{"compound": "RbScTe₃Zn", "space_group": "Cmcm", "method": "hybrid DFT (HSE06)", "computed direct band gap [eV]": 1.72}
{"compound": "ordered GdBr₀.₅Cl₁.₅", "space_group": "P3̄m1", "method": "r2SCAN+rVV10", "largest atom-resolved magnetic moment [μ_B]": 7.30, "saturation magnetization [T]": 1.16, "energy of the lowest non-ferromagnetic order relative to the ferromagnetic state [meV per magnetic atom]": 0.0}
{"compound": "MnZnAs", "space_group": "P4/nmm", "method": "DFT (r2SCAN)", "crystallographic density Dx [g/cm^3]": 6.59, "cohesive energy [eV per atom]": 2.76, "electronic density of states at the Fermi level N(EF) [per eV per atom]": 0.401}
{"compound": "BCo₄Pr", "space_group": "P6/mmm", "method": "DFT (PBE)", "cell volume per atom [Å^3/atom]": 13, "observed": "volume 13.02 Å³/atom (diffraction)"}
{"compound": "cubic double perovskite Ba₂NaO₆Os", "method": "hybrid DFT (HSE06)", "computed direct band gap [eV]": 1.18}
{"compound": "Co2FeAl", "space_group": "F-43m", "method": "DFT (r2SCAN)", "net magnetic moment μ [Bohr magnetons per atom]": 1.3, "observed": "Co2FeAl (L2_1 Heusler, partly disordered, Fm-3m): saturation moment per atom 1.323 μB (SQUID magnetometry)"}
{"compound": "As₄BaCsFe₄", "space_group": "P4/mmm", "method": "DFT (r2SCAN)", "cell volume per atom [Å^3/atom]": 23}
{"compound": "Co₂Fe₂La₄O₁₁", "space_group": "Pm", "method": "DFT (r2SCAN)", "net magnetic moment μ [Bohr magnetons per atom]": 0.0}
{"compound": "CaCo₂O₄", "space_group": "I4̄", "method": "DFT (PBE)", "crystallographic density Dx [g/cm^3]": 4.07, "decomposition energy ΔEd (compound minus competing phases) [meV/atom]": 181, "cohesive energy [eV per atom]": 4.96, "electronic density of states at the Fermi level N(EF) [per eV per atom]": 0.98}
{"compound": "B₂CaO₄", "space_group": "P2₁", "system": "spin-unpolarized", "method": "r2SCAN+U", "crystallographic density Dx [g/cm^3]": 3.32, "observed": "B2CaO4 (II, Pccn): density 2.885 g/cm³ (high-pressure form)"}
{"compound": "As₂CuTm", "space_group": "P4/nmm", "method": "DFT (r2SCAN)", "remark": "4f moments left out", "net magnetic moment μ [Bohr magnetons per atom]": 0.0}
{"compound": "IrNb₂Os₄Ta", "space_group": "P2/m", "method": "DFT (r2SCAN)", "crystallographic density Dx [g/cm^3]": 17.62, "cohesive energy [eV per atom]": 7.85, "electronic density of states at the Fermi level N(EF) [per eV per atom]": 0.413}
{"compound": "La₂PbPd₂", "space_group": "P4/mbm", "method": "DFT (r2SCAN)", "net magnetic moment μ [Bohr magnetons per atom]": 0.0}
{"compound": "CsCuF₃", "space_group": "I4/mcm", "method": "DFT (r2SCAN)", "cell volume per atom [Å^3/atom]": 16}
{"compound": "CrGaNiV", "space_group": "F4̄3m", "method": "DFT (r2SCAN)", "shear modulus of elasticity [GPa]": 73, "Young modulus [GPa]": 188}
{"compound": "Li₄O₄Ti", "space_group": "P4̄3m", "method": "DFT (r2SCAN)", "cell volume per atom [Å^3/atom]": 9}
{"compound": "K₂N₂O₈Ti₅", "space_group": "Cm", "method": "hybrid DFT (HSE06)", "computed direct band gap [eV]": 3.37}
{"compound": "brucite-type FeH₂O₂", "method": "r2SCAN+U+rVV10", "net magnetic moment μ [Bohr magnetons per atom]": 0.0}
{"compound": "CdI₃Tl", "space_group": "Pnma", "method": "DFT (r2SCAN)", "net magnetic moment μ [Bohr magnetons per atom]": 0.0}
{"compound": "Tl2O", "space_group": "P-3m1", "method": "r2SCAN+rVV10", "crystallographic density Dx [g/cm^3]": 10.32, "cohesive energy [eV per atom]": 3.20, "observed": "Tl2O (R-3m): cohesive energy 2.69 eV per atom (heats of formation); Tl2O (rhombohedral, R-3m): density 10.36 g/cm³"}
{"compound": "O₆RhRuTc", "space_group": "P4₂nm", "method": "DFT (r2SCAN)", "cell volume per atom [Å^3/atom]": 11}
{"compound": "MnNiSe₂", "space_group": "Pna2₁", "method": "DFT (r2SCAN)", "formation energy [eV per atom]": -0.6}
{"compound": "MnPd₂V", "space_group": "I4/mmm", "method": "DFT (r2SCAN)", "formation energy [eV per atom]": -0.4}
{"compound": "CsPuO4", "space_group": "P4/mbm", "method": "DFT (r2SCAN)", "cell volume per atom [Å^3/atom]": 19}